First-principles data

LiNaHgF6 (P312)
functional: r2SCAN meta-GGA
lowest q = 0 optical phonon frequency ν_opt (minus sign if imaginary): -178.1 cm-1

AgZnHgI5 (P1)
functional: MACE-MPA-0+D3(BJ) (machine-learned potential)
polycrystalline shear wave velocity: 0.959 km s⁻¹
θ_D^el: 94.61 K

SrMgO4 (C2)
functional: HSE06 hybrid DFT
computed bandgap: 4.9 eV

Mg6CuZn (I4/mmm)
functional: r2SCAN meta-GGA
average DOS within approximately ±0.2 eV of the Fermi level: 0.349 states/eV per atom

Ga2SeTe2 (Cc)
functional: MACE-MPA-0 (machine-learned potential)
V/N: 31 A^3/atom

LaPd2Sb (R-3m)
functional: r2SCAN meta-GGA
E_form: -0.9 eV atom⁻¹

IrNiCu (I4mm)
functional: DFT-LDA
V/N: 12 A^3/atom

PuCl3 (P6_3/m), biaxially strained by +1.5% in the (0001) plane
functional: DFT (PBEsol)
lowest q = 0 optical phonon frequency ν_opt (minus sign if imaginary): -55.53 cm-1

GaAlN2 (P4/nmm), +1.5% [110]/[001] shear strain
functional: DFT-LDA
computed bandgap: 1.9 eV

CsLi2Bi (Pmmn)
functional: r2SCAN meta-GGA
largest normal-mode wavenumber at the simulation cell's Brillouin-zone center: 377.4 cm-1

K2Sn2Se5S (P1)
functional: r2SCAN meta-GGA
remark: without LO-TO splitting
highest Γ-point phonon frequency: 347 cm-1

Sn4GeSe5 (R-3m)
functional: GAM
E_form: -0.3 eV atom⁻¹

Zr4V4Al3Ga (Amm2)
functional: DFT (PBEsol)
remark: without LO-TO splitting
highest Γ-point phonon frequency: 366 cm-1

AgMnInTe3 (P1), (100) plane strained biaxially by +3%, remaining dimensions unchanged
functional: r2SCAN meta-GGA
mean distance to the closest neighbouring atom: 2.796 Å
shortest Ag–X distance (X in the first shell): 2.832 Å
longest center-to-vertex distance in the Ag coordination polyhedron: 2.904 Å

RbK3Ag4Se4 (I4mm)
functional: r2SCAN meta-GGA
V/N: 27 A^3/atom

Ba2OPo (P4/nmm)
functional: DFT (PBEsol)
lowest q = 0 optical phonon frequency ν_opt (minus sign if imaginary): 29.95 cm-1
average ε_∞: 6.116
polarization-averaged long-wavelength refractive index: 2.473
n_e − n_o: -0.137

Cu2GeSiAs4 (I-42m)
functional: DFT (PBEsol)
incompressibility: 80 GPa

K2Ag2ThS4 (C2/m), -0.8% strain applied along the [100] axis
functional: r2SCAN meta-GGA
strain energy E_s: 0.357 meV atom⁻¹
uniaxial stress (+ tensile, − compressive): -0.568 GPa

Cs2GeP2 (Ibam), -3.6% biaxial strain in the (100) plane
functional: r2SCAN meta-GGA
remark: without LO-TO splitting
highest Γ-point phonon frequency: 374 cm-1

ZrS3 (P2_1/m)
functional: B1WC
computed bandgap: 2.0 eV
observed: band gap = 1.91 eV

Ca2SnGeTe4 (P2/m)
functional: r2SCAN meta-GGA
lowest q = 0 optical phonon frequency ν_opt (minus sign if imaginary): -28.40 cm-1

LaYCo (Immm), -0.8% uniaxial strain along [100]
functional: PET-OMat-S (machine-learned potential)
lowest q = 0 optical phonon frequency ν_opt (minus sign if imaginary): 38.78 cm-1

tetragonal SrHfO3 (I4/mcm), +0.75% biaxial strain in the (110) plane
functional: PET-OMat-S (machine-learned potential)
V/N: 14 A^3/atom

TaCo2Sb2 (P-3m1)
functional: HSE06 hybrid DFT
lowest q = 0 optical phonon frequency ν_opt (minus sign if imaginary): 102.1 cm-1

Cs2KSc3Te6 (C2/m)
functional: TASK
remark: doubtful
conduction-band effective mass: 0.79 m_0

rock-salt InAs, -3% strain applied along the [110] axis
functional: r2SCAN meta-GGA
average DOS within approximately ±0.2 eV of the Fermi level: 0.522 states/eV per atom
average Fermi velocity: 7.910 10⁵ m/s
uniaxial stress (+ tensile, − compressive): -2.735 GPa

Pb2HfZrO6 (P1)
functional: PET-OMat-S (machine-learned potential)
lowest q = 0 optical phonon frequency ν_opt (minus sign if imaginary): 21.60 cm-1

SrAs2Se2S2 (P1)
functional: AM05
remark: doubtful: it includes the strain energy of another functional's geometry
E_form: -0.6 eV atom⁻¹

VRuPtAu (Pmmm), biaxially strained by -3% in the (100) plane
functional: MACE-MPA-0 (machine-learned potential)
remark: without LO-TO splitting
highest Γ-point phonon frequency: 226 cm-1

Rb2HfF6 (P-3m1)
functional: r2SCAN meta-GGA
E_form: -3.7 eV atom⁻¹

Sc4TiVCo6 (C2/m)
functional: PET-OMat-S (machine-learned potential)
modulus of rigidity (Hill average): 50.98 GPa
modulus of elasticity (Hill average): 134.9 GPa
Poisson's ratio (Hill): 0.323
aggregate compressional wave velocity V_P: 5.669 km s⁻¹
polycrystalline shear wave velocity: 2.897 km s⁻¹
θ_D^el: 397.1 K

Rb2BaCd2O4 (C2/m)
functional: DFT (PBEsol)
ε(0): 12